Compound & Symmetry & Case & Method & Calculated lowest direct bandgap [eV] & observed \\
\hline
BeO & F-43m & - & PBE0@PBE & 9.928 & BeO (wurtzite, P63mc): band gap = 10.6 eV \\
hexagonal La3AgGeS7 & P63, No. 173 & -2% biaxial strain in the (0001) plane & r2SCAN & 2.305 & unstrained La3AgGeS7 (hexagonal, P63): band gap = 2.5 eV \\
K5AgTe3 & P-62m & on the lattice of K5AgSe3 & PBEsol & 1.401 & - \\
magnesium tin bromide Mg2SnBr6 & - & freestanding sheet & HSE06@PBE & 4.013 & - \\
orthorhombic sodium lithium sulfide Na2LiS3 & Amm2, No. 38 & at 3 GPa & PBE+D3 & 1.605 & - \\
vacancy-ordered double perovskite Rb2TiCl6 & - & - & PBE & 2.130 & - \\
orthorhombic SiGeO4 & Cmmm, No. 65 & +1.5% uniaxial strain along [001] & WC & 2.465 & - \\
BN & - & freestanding sheet & HSE06 & 6.117 & - \\
orthorhombic gallium aluminum nitride GaAlN2 & Pmc21, No. 26 & -3% uniaxial strain along [010] & PW91 & 3.027 & - \\
tetragonal yttrium scandium indium nitride YSc2InN4 & I4/mmm, No. 139 & +4.5% shear strain between [110] and [001] & r2SCAN+rVV10 & 0.958 & - \\
orthorhombic Na2SeO4 & Fddd, No. 70 & - & PBE0@PBE & 6.084 & - \\
wurtzite AlAs & P63mc, No. 186 & +3.6% biaxial strain in the (10-10) plane & HSE06@PBE & 1.990 & unstrained AlAs (F-43m): smallest direct gap = 3.1 eV (300 K, at Gamma) \\